Formula  Symmetry  System  Method  Remark  Result  measured
Sb₂SeTe₂  -  2D sheet, under +0.75% of biaxial strain in its plane  revPBE  doubtful  VBM depth below vacuum 5.39 eV  -
Na₂KAsO₄  I4̄2m  (100) face, 11.5 Å film  GGA-PBEsol  -  electron affinity 2.97 eV  -
Zn3InGaO6  R3m  neutral Zn vacancy (site 2 of 3), 33-atom cell  GGA-PBEsol  doubtful: the moment doesn't fit the electron count, so bands are partly filled on this k-mesh  M_tot per cell 1.84 μ_B; largest on-site spin moment 0.288 μ_B  -
BiSrS₂F  P4/nmm  2D sheet, 2 layers  rev-vdW-DF2  -  electron affinity 4.72 eV  -
PdNiSi2  Pmm2  (110) surface, 6.8 Å film  DFT-LDA  doubtful: it includes the strain energy of another functional's geometry  surface energy σ 1.32 J m-2  -
cubic perovskite HgCsF₃  -  -  WC  -  incompressibility 58 GPa  -
Mg3SSe2  Imm2  In substituting for Mg (next to 1 S and 3 Se), 1 in 15  HSE  doubtful  M_tot per cell 1 μ_B  -
Al₃P₂As  P3m1  (112̄0) face, 7.9 Å film  AM05  -  electron affinity 4.13 eV  -
alpha-GeS  -  2D sheet, 3 layers  rev-vdW-DF2  -  VBM depth below vacuum 5.11 eV  GeS (orthorhombic (GeS-type, Pnma)): ionisation energy 5.7 eV (photoemission)
GeSi2  C2/m  (110) surface, 11.1 Å film, hydrogen-capped  PBE0@PBE  -  calculated band gap 2.43 eV  -
ordered W₀.₅Mo₀.₅Se₂  P6̄m2  neutral antisite selenium on the tungsten sublattice (SeW), 24-atom cell, from the pure elements  r2SCAN+D3(BJ)  -  E_f 5.16 eV  -
Y2C electride  R-3m  (11-20) surface, 5.4 Å film  GGA-PBE  -  calculated band gap 0.00 eV  bulk Y2C (R-3m): band gap 0 eV (metallic, no gap)